Computed values

Formula  Symmetry  Theory  Remark  Calculated energy band gap [eV]  experimental value
GaZnSbTe  #160  DFT-HSE06  -  1.18  -
KSmS2  R-3m  DFT-HSE06  4f levels left out  3.07  -
LiNbF6  R-3  DFT-r2SCAN  -  6.13  -
Ba3Hf2O7  Cmmm  HSE06+D3  -  4.93  -
TiVF6  Fm-3m  DFT-HSE06  -  1.77  -
lambda-MnO2  -  DFT-r2SCAN  -  2.19  MnO2 (phase not stated): band gap = 0.25 eV
paraelectric SbSI  #62  DFT-HSE06  -  2.20  band gap = 1.88 eV
TiHfO4  #15  r2SCANh  -  4.52  TiHfO4 (orthorhombic, Pbcn): optical gap = 3.42 eV (film, annealed, indirect allowed transition, XPS Hf:Ti 0.38:0.62, optical absorption)
Sr3CN3Cl  #156  DFT-HSE06  -  2.06  -
SiP2O7  #194  DFT-PBE  -  4.88  -
Y2B4O8(C2O4)  P-1  DD-r2SCANH with spin-orbit coupling  -  7.21  -
MgB4C2N2  #18  DFT-r2SCAN  -  2.04  -
Mn2Sr4O7  #12  DFT-r2SCAN  -  1.67  -
PH2F3  #1  DFT-HSE06  -  8.23  -
NiLa2PbO6  #14  DFT-r2SCAN  -  1.47  -
Lu4Rh7Ge6  Im-3m  DFT-r2SCAN  -  0.00  -